DFT results

| Compound | Space group | Case | Method | Remark | Result | measured |
|---|---|---|---|---|---|---|
| CuNi | Amm2, orthorhombic | - | PBE | doubtful | density of states within about 0.4 eV of the Fermi level 0.930 states/eV per atom | - |
| Al₄ZnPd | I422, tetragonal | +1.2% biaxial strain in the (100) plane | AM05 | - | density of states within about 0.2 eV of the Fermi level 0.365 states/eV per atom | - |
| B2NP | P-3m1 | at 3 GPa | GFN1-xTB (tight binding) | - | volume 9.7 Å³ per atom | - |
| Al₃GaN₄ | Cc, monoclinic | - | r2SCAN | - | lattice constant a 10.78 Å; lattice constant b 6.223 Å; lattice constant c 5.392 Å; density 4.026 g/cm³; mean distance to the nearest neighbour 1.893 Å; β of the conventional cell 109.5 ° | - |
| AuBS₂ | I4̄2d, tetragonal | on the lattice of AgBS2 | PBEsol | - | mean electron mass 0.22 electron masses | - |
| HfSiC2 | P63mc | - | PBEsol | - | hole mass (harmonic mean over directions) 0.389 m_e | - |
| NiMn₃N | Pm3̄m, cubic | - | SCAN | doubtful | energy of formation -0.31 eV per atom | - |
| NiPtIr₂Si₄ | Amm2, orthorhombic | -2.4% biaxial strain in the (010) plane | PBE | - | density of states within about 0.2 eV of the Fermi level 0.384 states/eV per atom | - |
| WCu | P4/nmm | - | PBE | - | density of states within about 0.2 eV of the Fermi level 0.526 states/eV per atom; mean Fermi velocity 3.999 10⁵ m/s | - |
| Al₂Ga₂ScN₅ | R3m, rhombohedral | at 5 GPa | PET-OMAD-S (machine-learned potential) | - | volume 11.3 Å³ per atom | - |
| W₂SO₉ | Cmmm, orthorhombic | at 6 GPa | revTPSS | - | density of states within about 0.4 eV of the Fermi level 0.117 states/eV per atom | - |
| AlCuPt | F4̄3m, cubic | - | PBE | - | bulk modulus 128 GPa | - |
| CdZnSb₂O₇ | Imma, orthorhombic | - | MACE-MPA-0 (machine-learned potential) | - | bulk modulus 147 GPa | - |
| vacancy-ordered double perovskite WCs₂Cl₆ | - | - | PBEsol | - | bulk modulus 15 GPa | - |
| Fe2SeTe | Pmmn | -2.4% uniaxial strain along [001] | PBE | - | net moment 0.75 μB per atom | - |
| Te₃MoO₁₂ | Cmmm, orthorhombic | - | LDA | - | energy of formation -1.36 eV per atom | - |
| MnTiBa₂O₆ | P4/mmm, tetragonal | - | RPBE | not the ground state; doubtful | density of states within about 0.2 eV of the Fermi level 0.256 states/eV per atom; spin polarisation near the Fermi level 61.35 % | - |
| TaTiGe₂ | Pmm2, orthorhombic | - | MACE-MPA-0 (machine-learned potential) | - | lowest optical phonon at the zone centre (negative if imaginary) 65.93 cm⁻¹ | - |
| Co₃PtSi₄ | Amm2, orthorhombic | - | PBEsol | - | longest distance from Si to its first shell of neighbours 2.830 Å | - |
| CdSi₂ | R3̄m, rhombohedral | - | PBEsol | - | lowest optical phonon at the zone centre (negative if imaginary) 48.33 cm⁻¹ | - |
| BaCaZr2O6 | Amm2 | - | PBEsol | doubtful | hole mass (harmonic mean over directions) 1.846 m_e | - |
| Na4CuPdF8 | P-1 | +2.4% biaxial strain in the (001) plane | r2SCAN | - | longest distance from F to its first shell of neighbours 1.981 Å; strain normal to the (001) plane -2.457 % | - |
| orthorhombic perovskite NbKO₃ | - | -1% uniaxial strain along [100] | PBEsol | - | theoretical smallest direct gap 3.138 eV | - |
| Se | P3₁21, trigonal | - | r2SCAN+D4 | doubtful: it relaxed to a cell whose proportions differ from the given one's by over 8% | volume 27.4 Å³ per atom | volume 27.10 Å³/atom (diffraction) |